Computed values

With DFT-PBEsol, we obtain for CSi₉ [I4̄] an electron effective mass of 0.26 m_e.
Calculations on MgZnW₂O₈ [P2] (biaxial ε_∥ = -2%, (001) plane) with MACE-MPA-0 (machine-learned potential) yield an average volume per atom of 11.3 Å³ per atom.
Calculations on BaAu₂Se₄ [I4₁/a] with DFT-PBEsol yield an electron effective mass of 0.92 m_e.
As measured, Na2MgPb (P63/mmc) has a volume of 28.75 Å³/atom (293 K, diffraction). Calculations on α-Na₂MgPb with DFT-PBEsol yield an average volume per atom of 28.2 Å³ per atom.
Calculations on SnZnO₂ [P4mm] (at 1 gigapascals) with PBE+D3(BJ) yield an electron effective mass of 0.49 m_e.
With DFT-PBEsol, we obtain for HfSn₃O₈ [Cmmm] a density ρ of 7.462 g/cm³, an average nearest-neighbor distance ⟨d_NN⟩ of 2.069 Å, a length of lattice vector a of 6.760 Å, a b lattice parameter of 6.784 Å, a lattice parameter c of 6.430 Å and a mean bond length between the Sn site and its 6 nearest neighbours of 2.074 Å.
Calculations on AlGaCO [R3m] (at 10 gigapascals) with DFT-PBEsol yield a (V − V_0)/V_0 of -6.801 %.
With PET-MAD-S 1.6 (machine-learned potential), we obtain for a sheet of GeTe a lowest ω_opt(Γ) (< 0 if imaginary) of 59.45 cm⁻¹.
With DFT-PBEsol, we obtain for B2 NiGa (lattice parameters set to NiAl values) a calculated band gap E_g of 0.00 eV.
Calculations on WSiC₂ [Cm] (biaxial ε_∥ = -0.8%, (001) plane) with DFT-PBE yield a density of electronic states g(E) within roughly 0.4 eV on either side of the Fermi level of 0.335 states/eV per atom.
With DFT-r2SCAN, we obtain for CsCl-type ZrRu (remark: without LO-TO splitting) a top zone-centre optical mode of 187 cm⁻¹.
Calculations on a sheet of HfZrSe3Te (+1% biaxial strain in its plane) with RPBE (remark: doubtful) yield a density of electronic states g(E) within roughly 0.2 eV on either side of the Fermi level of 0.099 states/eV per atom.